First-principles data

monoclinic NiCu₄Ag₂In₂ in C2/m was studied in r2SCAN, where its computed E_gap equals 0.0 eV. Within PBEsol, tetragonal Cd₅OTe₄ in I4̄m2 (-3.6% axial strain in the [001] direction) is found to have a computed E_gap of 0.5 eV. CaTiF6 in Fm-3m (-1% biaxial strain in the (001) plane) was studied in r2SCAN, where its V/N equals 17 Å³ per atom. Experiment gives unstrained CaTiF6 (R-3m) a volume of 16.99 Å³/atom (diffraction). Within PBEsol, monoclinic CoPt₃Pd₄ in C2/m (keeping the CoPt₃Ni₄ lattice) is found to have a total magnetic moment per atom of 0.4 μ_B/atom. Within LDA, trigonal InAlPAs in P3m1 is found to have an electron effective mass m* of 0.09 m₀. Within PET-OMat-S (machine-learned potential), rhombohedral In₃GaAsSb₃ in R3m (ε_biax = -0.8% in the (101̄0) plane) is found to have a V/N of 33 Å³ per atom. Within r²SCAN+rVV10, TiV5Cr2 in I4/mmm is found to have a formation energy of 0.1 eV/atom. cubic Ba₂PtNiZn₆ in Fm3̄m was studied in SevenNet-l3i5 (machine-learned potential), where its min. optical phonon freq. at Γ (imag. as negative) equals -55.61 1/cm. monoclinic Ga₂Se₃S₂ in Cm was studied in rev-vdW-DF2, where its electron effective mass m* equals 0.20 m₀. Within PET-OMat-S+D3(BJ) (machine-learned potential), triclinic Cu₂Ga₂SSe₃ in P1 is found to have a min. optical phonon freq. at Γ (imag. as negative) of 45.96 1/cm. monoclinic ZrPt₂Se₅Te in Cm was studied in r²SCAN+rVV10, where its unit cell dimension a equals 6.371 Å, its cell length b equals 11.10 Å, its lattice parameter c equals 6.530 Å, its ρ_calc equals 7.587 g/cm³, its mean nearest-neighbour (NN) spacing equals 2.549 Å and its lattice parameter β (conventional cell) equals 107.9 °. Within r2SCAN, tetragonal La₂RhNiB₂N₂ in P4̄m2 is found to have a formation energy of -1.2 eV/atom. Within PET-MAD-S 1.6 (machine-learned potential), a nanosheet of Ge₂SeTe (ε_xx = +3%, other strain components zero, x ∥ shortest lattice vector) (remark: doubtful: it relaxed to a cell whose proportions differ from the given one's by over 8%) is found to have an E(ε) − E(0) of 5.506 meV atom⁻¹ and a σ_2D (uniaxial, tensile positive) of 1.179 N/m. triclinic AsPTe₂S₄ in P1 was studied in PBEsol (remark: doubtful), where its hole effective mass (harmonic mean over directions) equals 0.706 m₀. Within PET-MAD-S 1.6+D3(BJ) (machine-learned potential), triclinic C₁₁H₂₄Cl₆Tl₂Te₂ in P1̄ is found to have a formation energy of -0.3 eV/atom. Within HSEsol, orthorhombic In₂CuMnS₄ in Amm2 is found to have a maximum spin magnetic moment on a single atom of 4.252 μ_B.